Calculations on a 2D slab of WSSe with HSE03 (remark: doubtful) yield a work function of 4.2 eV.
With DFT (PBE), we obtain for ordered Ta0.25Nb0.75N (Pmm2, #25) a lowest optical phonon at the zone centre (negative if imaginary) of 122.8 cm⁻¹.
With DFT (PBEsol), we obtain for Co12NbTi3 (Cmmm, #65) a formation energy of -0.3 eV/atom.
In experiments on Si3N4 (Fd-3m), the Poisson's ratio is 0.28 (γ, 298 K), the hardness is 35.3 GPa (cubic spinel (c-Si3N4, γ)), the longitudinal speed of sound is 12.55 km/s (cubic spinel (gamma), ceramic, Brillouin scattering) and the transverse speed of sound is 7.84 km/s (cubic spinel (gamma), ceramic, Brillouin scattering). In experiments on Si3N4 (phase not stated), the Debye temperature is 1248 K. Calculations on gamma-Si3N4 with DFT (PBEsol) yield a Poisson's ratio (Hill average) of 0.176, a Vickers hardness (empirical estimate) of 38.46 GPa, a longitudinal speed of sound in a polycrystal of 12.72 km/s, a transverse speed of sound in a polycrystal of 7.971 km/s and an elastic Debye temperature of 1291 K.
Calculations on a sheet of BaSiCS with DFT (PBEsol) yield a mean distance to the nearest neighbour of 2.085 Å, a height between the outermost atoms of 4.179 Å and a lattice constant a of 3.686 Å.
With TASK, we obtain for ordered In0.75Ga0.25Te (P3m1, #156) (biaxial ε_∥ = -1%, (0001) plane) a hole mass (harmonic mean over directions) of 0.273 m_e.
In the lab, SrTiO3 (Pm-3m) shows a bulk modulus of 174.1 GPa (perovskite, cubic, 298 K, adiabatic, from single-crystal elastic constants, ultrasonic pulse). With PET-OMAD-S (machine-learned potential), we obtain for cubic SrTiO3 (Pm-3m) a bulk modulus of 174 GPa.
In experiments on unstrained GaN (hexagonal, P63mc), the band gap is 3.36 eV (300 K). With GW (G₀W₀@PBE), we obtain for GaN (biaxial ε_∥ = +3%, (0001) plane) a calculated smallest direct gap of 2.306 eV.
Calculations on PbSiGe2 (Pmm2, #25) ([100]–[001] shear strain: +4.5%) with DFT (PBEsol) yield a mean distance to the nearest neighbour of 2.504 Å, a shortest distance from Pb to its first shell of neighbours of 2.639 Å and a longest distance from Pb to its first shell of neighbours of 2.700 Å.
Calculations on W2TeO9 (P4/mmm) with PET-OMat-S (machine-learned potential) yield a lowest optical phonon at the zone centre (negative if imaginary) of 35.06 cm⁻¹.
Calculations on RuNi (R-3m, #166) (biaxial ε_∥ = +1.2%, (0001) plane) with DFT (r2SCAN) yield a volume of 12 Å³/atom.
Calculations on Pd with DFT (r2SCAN) (remark: doubtful) yield an energy relative to the hcp structure of -39.21 meV/atom.
Calculations on CuTa (P-6m2, #187) with DFT-LDA yield an elastic Debye temperature of 268.4 K.
Calculations on Al2Ga2SbPAs2 (Aem2, #39) (biaxial ε_∥ = -4.5%, (010) plane) with GFN1-xTB (tight binding) yield an energy relative to the unstrained cell of 34.38 meV/atom and a mean in-plane stress, positive in tension of -5.206 GPa.
With LAK, we obtain for a 2D slab of GeSb2Te4 (remark: doubtful) an electron affinity of 4.4 eV.
With DFT-LDA, we obtain for ordered Sc0.5Ga0.5N (P-3m1, #164) (at the lattice parameters of ScInN2) a calculated band gap of 0.3 eV.
With DFT (PBEsol), we obtain for MgCo3Ni3Sn6 (Cmm2) (+0.8% biaxial strain in the (001) plane) a net magnetic moment of 0.1 μB/atom.
Experiment gives Ga0.25Al0.75N (alloy, P63mc) a band gap of 5.2 eV (film, doped, 295 K, photoluminescence). With DFT (PBE), we obtain for ordered Ga0.25Al0.75N (P-43m, #215) (at a pressure of 8 GPa) a calculated band gap of 3.5 eV.
With DFT (PBE), we obtain for AsAl2BN4 (Pm) (+0.75% biaxial strain in the (001) plane) a lattice constant a of 5.227 Å, a lattice constant b of 2.906 Å, a lattice constant c of 5.197 Å, a density of 4.117 g/cm³, a mean distance to the nearest neighbour of 1.769 Å and a shortest distance from N to its first shell of neighbours of 1.523 Å.
With CHGNet 0.3.0 (machine-learned potential), we obtain for NbHf5C3N3 (P3m1, #156) a volume of 12 Å³/atom.
In the lab, MgS (Fm-3m) at ambient pressure shows a highest zone-centre phonon of 240 cm⁻¹ (infrared spectroscopy). Calculations on rock-salt MgS (Fm-3m) (at 5 GPa) with PBEsol+D3(BJ)-ATM (remark: without LO-TO splitting) yield a highest zone-center phonon frequency of 301 cm-1.
With DFT-LDA, we obtain for rock-salt PbS (biaxial ε_∥ = -0.5%, (001) plane) an energy relative to the unstrained cell of 0.664 meV/atom and a mean in-plane stress, positive in tension of -0.895 GPa.
Experiment gives SiC (R3m) a volume of 10.34 Å³/atom (diffraction). With PET-OMAD-S (machine-learned potential), we obtain for SiC (P-6m2, #187) a volume of 9 Å³/atom.
Experiment gives Ag (Fm-3m) a bulk modulus of 101 GPa. Calculations on 4H-Ag (P63/mmc, #194) (initial space group P63/mmc) with PET-OMAD-S (machine-learned potential) yield a bulk modulus of 113 GPa.
With DFT (PBE), we obtain for AlScLa2O6 (P4/mmm, #123) (at a pressure of 5 GPa) a lattice constant a of 3.936 Å, a lattice constant c of 7.743 Å, a density of 6.170 g/cm³, a mean distance to the nearest neighbour of 2.073 Å, a shortest distance from Al to its first shell of neighbours of 1.818 Å and a longest distance from Al to its first shell of neighbours of 1.968 Å.
With PET-OMAD-S (machine-learned potential), we obtain for TaPbGe2 (Pmm2, #25) a lowest optical phonon at the zone centre (negative if imaginary) of -78.11 cm⁻¹.
With HSE06@PBE, we obtain for ZnMg2O3 (P-3m1, #164) ((0001) plane strained biaxially by -2.4%, remaining dimensions unchanged) a calculated smallest direct gap of 5.436 eV.
Calculations on Cr3MgLiO7 (P21/m, #11) with DFT (r2SCAN) yield a largest spin moment on one atom of 2.710 μB.
With DFT (PBEsol), we obtain for GeCO4 (P21, #4) (at the lattice parameters of SiCO4) a calculated smallest direct gap of 3.649 eV.
With DFT (PBEsol), we obtain for Nb2AlLiO6 (Pmm2, #25) (at a pressure of 8 GPa) a volume of 11 Å³/atom.
Calculations on TiWAl6 (C2/m) (on the lattice of TiWGa6) with DFT (PBE) yield a density of states within about 0.2 eV of the Fermi level of 0.247 states/eV per atom.
Calculations on Mo2WN3 (P-6m2, #187) (biaxial ε_∥ = -2%, (11-20) plane) with DFT (r2SCAN) yield a volume of 10 Å³/atom.